Relaxed structures from a DFT study of Mg on Si's site in Si2CN4 (Aea2)

They can include metastable forms and reference structures, such as a clean host or a free molecule. Learned potentials proposed many of the starting structures, and made any amorphous part.

A periodic cell (C12MgN48Si23, net moment 2 μB), relaxed in HSE06 with forces of up to 0.10 eV/Å left:
84
Lattice="10.9346 0 0 5.4673 -6.963 -7.2743 5.4673 6.963 -7.2743" pbc="T T T"
C 16.368 0.033 -14.355
C 10.838 -0.253 -14.023
N 19.329 -1.182 -11.918
N 13.834 -1.135 -11.909
C 19.118 -0.001 -11.926
C 13.692 0.053 -11.934
N 18.877 1.17 -11.869
N 13.574 1.251 -11.908
Si 7.734 -4.175 -9.793
Si 13.15 -4.128 -9.709
Si 10.419 -2.782 -9.741
Si 15.853 -2.807 -9.745
Si 16.938 2.784 -9.729
Si 11.452 2.868 -9.729
Si 8.696 4.113 -9.69
Si 14.228 4.173 -9.675
N 10.698 -1.14 -9.48
C 16.487 -0.051 -9.467
C 10.912 0.042 -9.518
N 16.639 1.129 -9.491
N 11.12 1.221 -9.501
N 16.332 -1.243 -9.393
N 17.118 -3.81 -9.102
N 11.639 -3.729 -8.967
N 8.901 -3.199 -8.978
N 14.388 -3.196 -8.95
N 12.959 3.238 -8.973
N 15.707 3.679 -8.955
N 10.221 3.795 -8.955
N 7.498 3.13 -8.943
Si 11.491 -4.121 -7.296
Si 8.78 -2.808 -7.307
Si 14.177 -2.724 -7.274
N 13.512 -1.159 -7.26
Si 7.679 2.767 -7.274
Si 13.125 2.854 -7.303
Si 15.927 4.035 -7.282
Si 10.377 4.174 -7.291
Mg 5.749 -4.401 -7.194
C 13.501 0.033 -7.17
N 11.078 -5.745 -7.071
N 8.279 -1.24 -7.006
C 8.221 -0.037 -7.05
N 8.176 1.155 -7.049
N 13.463 1.227 -7.047
N 5.608 5.543 -7.033
N 10.711 5.812 -7.045
N 14.375 3.779 -6.569
N 7.6 -3.788 -6.499
N 12.99 -3.77 -6.539
N 10.273 -3.152 -6.54
N 15.638 -2.871 -6.482
N 6.143 2.965 -6.535
N 11.614 3.229 -6.55
N 8.863 3.794 -6.542
N 5.203 -6.083 -6.444
Si 13.133 -4.151 -4.87
Si 10.416 -2.784 -4.853
Si 11.476 2.855 -4.884
Si 8.715 4.18 -4.878
Si 14.234 4.161 -4.91
Si 7.682 -4.085 -4.793
Si 4.876 -2.732 -4.836
Si 6.013 2.781 -4.837
N 10.805 -1.151 -4.63
C 10.948 0.039 -4.639
N 11.088 1.231 -4.596
C 5.441 0.017 -4.398
N 5.69 1.189 -4.414
N 5.193 -1.149 -4.298
N 13.023 3.17 -4.18
N 11.613 -3.776 -4.117
N 6.149 -3.712 -4.125
N 3.394 -3.212 -4.071
N 8.899 -3.102 -4.086
N 7.52 3.216 -4.106
N 4.799 3.794 -4.133
N 10.244 3.828 -4.147
C 2.679 -0.039 -2.205
C 8.258 0.024 -2.16
N 2.551 1.161 -2.213
N 8.032 1.201 -2.187
N 2.802 -1.224 -2.142
N 8.491 -1.15 -2.087

A periodic cell (C12MgN48Si23, net moment 2 μB), relaxed in DD-RSH-CAM with forces of up to 0.10 eV/Å left:
84
Lattice="10.9346 0 0 5.4673 -6.963 -7.2743 5.4673 6.963 -7.2743" pbc="T T T"
C 16.372 0.03 -14.371
C 10.842 -0.263 -14.07
N 19.356 -1.171 -11.956
C 19.13 0.001 -11.957
N 13.858 -1.129 -11.917
C 13.687 0.049 -11.945
N 13.537 1.236 -11.932
N 18.879 1.162 -11.904
Si 7.745 -4.171 -9.782
Si 13.152 -4.131 -9.697
Si 10.424 -2.785 -9.728
Si 15.839 -2.79 -9.739
Si 16.938 2.788 -9.715
Si 11.447 2.863 -9.714
Si 8.696 4.122 -9.676
Si 14.224 4.17 -9.662
N 10.693 -1.138 -9.498
C 10.918 0.035 -9.533
C 16.476 -0.041 -9.492
N 16.659 1.127 -9.519
N 11.136 1.206 -9.521
N 16.301 -1.223 -9.421
N 17.128 -3.778 -9.085
N 8.912 -3.209 -8.956
N 12.944 3.254 -8.954
N 11.647 -3.722 -8.949
N 14.393 -3.212 -8.931
N 7.486 3.164 -8.922
N 15.689 3.652 -8.938
N 10.21 3.774 -8.935
Si 11.492 -4.127 -7.283
Si 8.802 -2.793 -7.294
Si 14.172 -2.732 -7.258
N 13.556 -1.153 -7.263
Si 7.676 2.776 -7.264
Si 13.111 2.848 -7.293
Si 15.911 4.01 -7.272
Si 10.376 4.176 -7.28
Mg 5.755 -4.374 -7.181
C 13.497 0.03 -7.182
N 11.103 -5.759 -7.09
C 8.232 -0.027 -7.071
N 8.145 1.154 -7.075
N 13.41 1.214 -7.075
N 10.694 5.82 -7.065
N 8.325 -1.22 -7.027
N 5.547 5.526 -7.049
N 5.267 -6.089 -6.523
N 12.978 -3.758 -6.52
N 7.601 -3.749 -6.473
N 10.273 -3.176 -6.519
N 15.614 -2.9 -6.451
N 6.155 2.99 -6.511
N 11.617 3.253 -6.528
N 14.373 3.735 -6.544
N 8.871 3.779 -6.525
Si 13.14 -4.15 -4.858
Si 11.474 2.853 -4.872
Si 8.713 4.179 -4.868
Si 14.232 4.159 -4.899
Si 7.685 -4.092 -4.767
Si 10.421 -2.789 -4.839
Si 4.871 -2.734 -4.819
Si 6.013 2.78 -4.822
C 10.946 0.036 -4.652
N 10.772 -1.143 -4.649
N 11.117 1.217 -4.611
C 5.441 0.018 -4.42
N 5.704 1.18 -4.435
N 5.181 -1.137 -4.33
N 13.012 3.196 -4.154
N 11.63 -3.76 -4.096
N 6.156 -3.698 -4.104
N 8.915 -3.135 -4.062
N 7.512 3.231 -4.087
N 4.785 3.768 -4.11
N 10.229 3.803 -4.125
N 3.402 -3.225 -4.046
N 2.845 -1.2 -2.168
C 2.683 -0.028 -2.218
C 8.256 0.023 -2.183
N 2.514 1.161 -2.221
N 8.018 1.191 -2.205
N 8.5 -1.143 -2.125

A periodic cell (C12MgN48Si23, charge +1, net moment 3 μB), relaxed in DD-RSH-CAM with forces of up to 0.18 eV/Å left:
84
Lattice="10.9346 0 0 5.4673 -6.963 -7.2743 5.4673 6.963 -7.2743" pbc="T T T"
C 16.379 0.016 -14.364
C 10.709 -0.223 -14.053
C 13.682 0.038 -11.958
N 13.514 1.223 -11.967
N 19.348 -1.171 -11.927
N 13.862 -1.135 -11.915
C 19.117 -0.002 -11.929
N 18.857 1.159 -11.874
Si 7.749 -4.17 -9.785
Si 15.84 -2.761 -9.752
Si 13.15 -4.145 -9.712
Si 10.431 -2.795 -9.723
Si 11.463 2.839 -9.687
Si 16.935 2.804 -9.71
Si 8.701 4.121 -9.667
Si 14.23 4.173 -9.658
N 10.707 -1.152 -9.474
C 10.929 0.021 -9.511
C 16.452 -0.022 -9.464
N 16.622 1.144 -9.528
N 11.149 1.191 -9.498
N 16.279 -1.206 -9.346
N 17.132 -3.74 -9.099
N 8.922 -3.223 -8.954
N 11.657 -3.732 -8.944
N 14.388 -3.205 -8.948
N 7.491 3.167 -8.925
N 12.962 3.244 -8.946
N 15.706 3.691 -8.931
N 10.221 3.771 -8.939
Mg 5.862 -4.487 -7.256
Si 11.486 -4.149 -7.284
Si 8.812 -2.792 -7.296
Si 14.101 -2.741 -7.31
Si 7.676 2.775 -7.266
Si 13.124 2.865 -7.281
Si 15.913 4.048 -7.264
Si 10.385 4.167 -7.278
N 13.709 -1.135 -7.188
N 11.113 -5.772 -7.079
C 8.213 -0.034 -7.072
C 13.575 0.05 -7.138
N 8.116 1.144 -7.077
N 13.433 1.222 -7.054
N 10.698 5.809 -7.062
N 8.306 -1.23 -7.025
N 5.511 5.574 -6.982
N 5.04 -6.046 -6.548
N 7.609 -3.751 -6.47
N 12.99 -3.771 -6.515
N 10.283 -3.176 -6.521
N 6.158 3.022 -6.517
N 11.625 3.243 -6.527
N 14.381 3.749 -6.535
N 8.879 3.768 -6.53
N 15.586 -3.037 -6.441
Si 11.476 2.851 -4.868
Si 8.721 4.178 -4.877
Si 14.234 4.163 -4.889
Si 13.127 -4.164 -4.839
Si 7.704 -4.102 -4.764
Si 10.423 -2.78 -4.842
Si 6.021 2.805 -4.833
Si 4.894 -2.77 -4.746
N 10.764 -1.136 -4.661
C 10.935 0.043 -4.651
N 5.224 -1.147 -4.582
C 5.465 0.023 -4.558
N 11.103 1.224 -4.598
N 5.703 1.18 -4.488
N 13.022 3.179 -4.158
N 6.17 -3.717 -4.085
N 11.633 -3.742 -4.091
N 8.923 -3.146 -4.057
N 7.519 3.23 -4.095
N 4.791 3.769 -4.106
N 10.24 3.823 -4.13
N 3.413 -3.238 -4.047
N 2.884 -1.187 -2.206
C 2.669 -0.022 -2.206
C 8.25 0.019 -2.187
N 2.44 1.159 -2.155
N 8.025 1.19 -2.214
N 8.476 -1.148 -2.127
